Task: estimate the PBE result for the (001) surface of In₂MoO₆ (P4₂/mnm, #136) (d_slab = 9.6 Å).
Answer: ionization energy 4.8 eV

Task: estimate the PBEsol result for Sn substituting for Ga (site 2 of 2) in BaGa2 (P4/nmm) (1 in 16).
Answer: substitution energy -0.2 eV

Q: What does PBE give for a sheet of Sb₄Se₃S₃?
A: The electron effective mass is 0.29 electron masses.

When bulk CdI2 (P63mc) is measured, the band gap is 3.47 eV (an indirect gap, at an unstated temperature, from the absorption edge).
Q: What does HSE06@PBE give for a sheet of 4H-CdI₂ (1L)?
A: The calculated band gap is 3.3 eV.

Q: What does r²SCAN give for the (010) surface of InGaAlP3 (Cm) (3.9 Å film)?
A: The ionization energy is 5.9 eV.

Q: What does PET-MAD-S 1.6+D3(BJ) (machine-learned potential) give for a sheet of CdCl₂ (R3̄m, #166) (2-layer slab)?
A: The cleavage energy is 0.2 J/m².

Q: What does HSE06 give for neutral V_H (site 2 of 2) in LaYH₆O₆ (P6̄, #174) (supercell of 28 atoms)?
A: The calculated widest gap near the Fermi level is 2.817 eV, the calculated gap between filled and empty levels is 2.550 eV, the net spin moment of the cell is 1 μB and the largest spin moment on one atom is 0.720 μB.

Q: What does PBEsol give for Sc₃Al₂N₅ (C2/m, #12)?
A: The hole mass (harmonic mean over directions) is 0.419 m_e, the shear modulus (Hill average) is 159.2 GPa, the Young's modulus (Hill average) is 386.0 GPa and the highest zone-centre vibration of the computed cell is 678.0 cm⁻¹.

When ZrO2 (tetragonal, P42/nmc) is measured, the smallest direct gap is 5.87 eV (film, nanostructure, 5 nm layers in Al2O3 nanolaminate, Al2O3 absorption subtracted, optical transmission and reflection).
Task: estimate the HSE06@PBE result for the (100) surface of ZrO₂ (P4₂/nmc, #137) (d_slab = 5.4 Å).
Answer: calculated smallest direct gap 4.388 eV

Q: What does PBEsol give for the (11-20) surface of β-NaS (P63/mmc) (4.5 Å film)?
A: The ionization energy is 3.7 eV.

Task: estimate the PBEsol result for neutral V_C in Nb₂CN (P3̄m1, #164) (36-atom supercell at +2% equibiaxial strain parallel to (0001), pure elements as reservoirs).
Answer: formation energy 1.4 eV

Q: What does PET-MAD-S 1.6 (machine-learned potential) give for Ag₂CuSn (Pmmn, #59)?
A: The formation energy is 0.1 eV per atom.

Q: What does PBEsol give for the (101̄0) surface of C14 TaCr₂ (d_slab = 8.4 Å) (remark: doubtful)?
A: The mean distance to the nearest neighbour is 2.448 Å, the distance between the film's outermost nuclei is 6.933 Å and the shortest distance between two atoms is 2.209 Å.

Task: estimate the r²SCAN result for In₃AsP₂ (P4mm, #99).
Answer: density of states at the Fermi level 0.318 states/eV per atom

Q: What does PBE give for the (100) surface of In₂GaNAs₂ (Imm2, #44) (d_slab = 3.9 Å)?
A: The surface energy is 0.3 J/m².

Q: What does r²SCAN give for Zn_Mn in NaMnO₂ (P2/c, #13) (1 in every 8 substituted) (remark: doubtful: it includes the strain energy of another functional's geometry)?
A: The substitution energy is 2.4 eV.

Q: What does PBE give for the (100) surface of beta-NaFeO2-type ZnGeN₂ (d_slab = 13.6 Å)?
A: The electron affinity is 4.4 eV.

Task: estimate the LDA result for Te substituting for Sb (next to 2 Al and 2 In) in In2GaAlSb4 (Pmm2) (1 in 16).
Answer: calculated gap between filled and empty levels 0.000 eV

Q: What does HSE06@PBE give for the (112̄0) surface of InGaAl₂P₄ (P3m1, #156) (d_slab = 3.9 Å)?
A: The calculated band gap is 2.8 eV.

Q: What does r²SCAN give for ZrNbO4 (P-4m2) (remark: doubtful)?
A: The density of states within about 0.4 eV of the Fermi level is 0.502 states/eV per atom.

Task: estimate the r²SCAN result for a neutral Mo vacancy in C14 Be2Mo (P63/mmc) (36-atom cell, Be-rich) (remark: doubtful: it includes the strain energy of another functional's geometry).
Answer: formation energy 3.0 eV

Task: estimate the PBE result for the (010) surface of MgYRu (Cmcm) (9.1 Å film).
Answer: calculated band gap 0.0 eV

Q: What does PBE give for the (101̄0) surface of NbCu (P6₃/mmc, #194) (d_slab = 10.3 Å)?
A: The calculated band gap is 0.0 eV.

Q: What does r2SCAN+D3(BJ) give for BaGa₂Au₃ (P3̄m1, #164)?
A: The density of states within about 0.4 eV of the Fermi level is 0.380 states/eV per atom.